Calculated properties

SevenNet-0+D3(BJ) (machine-learned potential) predicts that antimony tritelluride [R-3m, No. 166] has a cell volume per atom of 31.3 A^3/atom. In the lab, Sb2Te3 (R-3m) shows a volume of 31.24 Å³/atom (diffraction). GFN1-xTB (tight binding) gives Ga₃AlP₄ [Cm, No. 8] a cell volume per atom of 22.2 A^3/atom. MACE-MPA-0 (machine-learned potential) predicts that Ni₂RhTe₄ [C2/m, No. 12] has a cell volume per atom of 21.5 A^3/atom. PET-OMat-S (machine-learned potential) predicts that AlGaN₂ [Pmn2₁, No. 31] has a cell volume per atom of 11.2 A^3/atom. PBE+D3 predicts that CuZn2InSe4 [Fmm2] has a cell volume per atom of 23.8 A^3/atom. MACE-MPA-0 (machine-learned potential) predicts that half-Heusler LiMgP [F-43m, No. 216] has a cell volume per atom of 17.9 A^3/atom. PBE+D3 predicts that LaB12 [Fm-3m] has a cell volume per atom of 8.4 A^3/atom. r2SCAN+D3(BJ)+SOC gives Nb₅W₃Se₈S₈ [P1, No. 1] a cell volume per atom of 20.3 A^3/atom.